* Ru5Pt3 (Pmm2): PBE a 2.755 Å, b-axis length 4.385 Å, unit-cell parameter c 9.586 Å, mass density 15.64 g/cm³, average nearest-neighbor distance ⟨d$_{NN}$⟩ 2.690 Å, min. Pt–1NN distance 2.688 Å
* MoO2Se (P4/mmm), at 15 GPa: PBE a 3.694 Å, unit-cell parameter c 4.893 Å, mass density 5.147 g/cm³, average nearest-neighbor distance ⟨d$_{NN}$⟩ 1.997 Å, min. Se–1NN distance 2.447 Å, d$_{max}$ from Se to its first coordination shell 2.447 Å
* titanium niobium vanadium nitride (Ti$_2$Nb$_2$VN$_5$) (R3m, No. 160): LDA a 2.977 Å, unit-cell parameter c 36.90 Å, mass density 7.080 g/cm³, average nearest-neighbor distance ⟨d$_{NN}$⟩ 2.091 Å, min. V–1NN distance 2.045 Å, d$_{max}$ from V to its first coordination shell 2.074 Å
* cubic CsSnBr$_3$ (Pm$\bar{3}$m, No. 221), under biaxial strain of +1.2% in the (111) plane: PBEsol a 5.770 Å, mass density 4.250 g/cm³, average nearest-neighbor distance ⟨d$_{NN}$⟩ 3.116 Å, min. Br–1NN distance 2.885 Å, d$_{max}$ from Br to its first coordination shell 2.885 Å, strain component in the direction normal to (111) -1.545 % [measured: unstrained CsSnBr3 (cubic perovskite, Pm-3m): a = 5.785 Å (powder XRD)]
* In2AlN3 (P-3m1), -1.2% uniaxial strain along [11-20]: PBEsol a 3.149 Å, unit-cell parameter c 15.62 Å, mass density 7.457 g/cm³, average nearest-neighbor distance ⟨d$_{NN}$⟩ 2.202 Å, min. N–1NN distance 2.101 Å, d$_{max}$ from N to its first coordination shell 2.319 Å
* tantalum tungsten molybdenum selenide (TaWMo$_2$Se$_8$) (Cm, No. 8), uniaxial [001] strain of +1.5%: PBE+D3(BJ) a 25.86 Å, b-axis length 3.308 Å, unit-cell parameter c 5.840 Å, mass density 8.109 g/cm³, average nearest-neighbor distance ⟨d$_{NN}$⟩ 2.544 Å, min. Mo–1NN distance 2.537 Å
* gold copper iodide (AuCu$_2$I$_3$) (P3m1, No. 156): PBEsol a 4.289 Å, unit-cell parameter c 21.55 Å, mass density 6.817 g/cm³, average nearest-neighbor distance ⟨d$_{NN}$⟩ 2.607 Å, min. I–1NN distance 2.576 Å, d$_{max}$ from I to its first coordination shell 2.780 Å
* B2 N3 Sc1 (Cmcm, No. 63), at 4 GPa: rev-vdW-DF2 a 2.692 Å, b-axis length 15.74 Å, unit-cell parameter c 5.144 Å, mass density 3.309 g/cm³, average nearest-neighbor distance ⟨d$_{NN}$⟩ 1.537 Å, mean distance d$_{avg}$ of the 3 nearest atoms from the Sc site 2.017 Å
* sodium gadolinium oxide (NaGdO$_2$) (I4$_1$/amd, No. 141), under biaxial strain of +2% in the (001) plane: PBE a 4.771 Å, unit-cell parameter c 10.37 Å, mass density 5.971 g/cm³, average nearest-neighbor distance ⟨d$_{NN}$⟩ 2.337 Å, min. O–1NN distance 2.315 Å, d$_{max}$ from O to its first coordination shell 2.402 Å [measured: unstrained NaGdO2 (I41/amd): a = 4.661, c = 10.519 Å (diffraction)]
* C2 Si1 W1 (Cm, No. 8), under biaxial strain of -1.6% in the (001) plane: r²SCAN a 14.12 Å, b-axis length 3.061 Å, unit-cell parameter c 6.456 Å, mass density 8.623 g/cm³, average nearest-neighbor distance ⟨d$_{NN}$⟩ 1.894 Å, min. Si–1NN distance 1.830 Å
* Cd4 Hg1 Mg2 Te8 Zn1 (Imm2, No. 44), under biaxial strain of +2% in the (001) plane: PBE a 9.434 Å, b-axis length 9.440 Å, unit-cell parameter c 12.73 Å, mass density 5.229 g/cm³, average nearest-neighbor distance ⟨d$_{NN}$⟩ 2.806 Å, min. Te–1NN distance 2.732 Å
* Pb3CdSn2S6 (Cmmm), -0.75% biaxial strain in the (100) plane: r²SCAN a 5.889 Å, b-axis length 17.28 Å, unit-cell parameter c 5.830 Å, mass density 6.515 g/cm³, average nearest-neighbor distance ⟨d$_{NN}$⟩ 2.795 Å, min. Pb–1NN distance 2.847 Å
* Pd2 S1 Se3 (P2$_1$, No. 4), under biaxial strain of +2% in the (001) plane: rev-vdW-DF2 a 5.894 Å, b-axis length 5.992 Å, unit-cell parameter c 7.002 Å, mass density 6.470 g/cm³, average nearest-neighbor distance ⟨d$_{NN}$⟩ 2.374 Å, min. Pd–1NN distance 2.417 Å
* aluminum vanadium carbide (AlVC$_2$) (P3m1, No. 156), under biaxial strain of -1% in the (0001) plane: PBE a 3.345 Å, unit-cell parameter c 9.309 Å, mass density 3.752 g/cm³, average nearest-neighbor distance ⟨d$_{NN}$⟩ 1.926 Å, min. Al–1NN distance 1.941 Å, d$_{max}$ from Al to its first coordination shell 2.140 Å
* SrPdCdGa2 (P4/nmm): PBEsol a 4.405 Å, unit-cell parameter c 10.90 Å, mass density 7.000 g/cm³, average nearest-neighbor distance ⟨d$_{NN}$⟩ 2.725 Å
* trigonal Te (P3221), +1.6% uniaxial strain along [11-20]: PBEsol a 4.301 Å, unit-cell parameter c 5.924 Å, mass density 6.633 g/cm³, average nearest-neighbor distance ⟨d$_{NN}$⟩ 2.899 Å, min. Te–1NN distance 2.899 Å, d$_{max}$ from Te to its first coordination shell 2.903 Å [measured: unstrained Te (hexagonal (trigonal symmetry), P3121): density = 6.24 g/cm³ (298 K); unstrained Te (trigonal, P3121): a = 4.46, c = 5.95 Å]